Computed values

| formula | space group | system | experimental value | method | remark | result |
|---|---|---|---|---|---|---|
| tin oxide (SnO2) | C2 | (001) biaxial strain, ε = +2% | unstrained SnO2 (P42/mnm): volume = 11.92 Å³/atom (diffraction) | PET-OMAD-S (machine-learned potential) | - | atomic volume 27.1 A^3/atom |
| quartz (SiO2) | P3221 | 8 GPa | SiO2 (amorphous): electron mass = 0.5 m_e (film, tunnelling effective mass, thermally grown thin oxide, Fowler-Nordheim tunnelling) | optB88-vdW | - | effective mass of electrons 0.48 m₀ |
| BiGaSb2Te6 | R3m | - | - | MACE-MPA-0 (machine-learned potential) | doubtful: it includes the strain energy of another functional's geometry | E_form -0.20 eV per atom |
| ordered Cd0.5Zn0.5Te | P-4m2 | biaxially strained by -3% in the (001) plane, cell otherwise fixed | - | DFT (PBE) | - | calculated VBM–CBM gap 0.90 eV |